[DFT-HSE06] Y2Ru2GeSi in P4mm, at 4 GPa: computed VBM–CBM gap = 0.0 eV
[DFT-HSE06] Sn2Sc2Y2N in I4/mmm: computed VBM–CBM gap = 0.0 eV
[DFT-HSE06] Sc3LuB8 in P6/mmm: computed VBM–CBM gap = 0.0 eV
[MN15] ZnBiI in Cmcm: computed VBM–CBM gap = 1.4 eV
[r2SCAN+D4] Ba4SbTe2Cl in I4/mmm: computed VBM–CBM gap = 0.9 eV
[DFT-PBEsol] Ga5InBAs7 in R3m, uniaxial strain ε = +3% along [0001]: computed VBM–CBM gap = 0.0 eV
[DSH] Al2CaTe4 in Cccm: computed VBM–CBM gap = 2.4 eV
[DFT-PBEsol] Al2In3P5 in I-4m2: computed VBM–CBM gap = 1.2 eV; vs experiment: Al2In3P5 (alloy, P63mc): band gap = 2.23 eV (nanostructure, 300 K, photoluminescence)